Calculated properties

Formula, Symmetry, Case, observed, Method, Calculated band gap [eV]
ordered GaTe₀.₅Se₀.₅, No. 164, (0001) plane strained biaxially by +3.6%, "GaTe0.5Se0.5 (alloy, monoclinic, C2/m): band gap = 1.8 eV (nanostructure, photoluminescence)", r2SCAN+D3(BJ), 0.00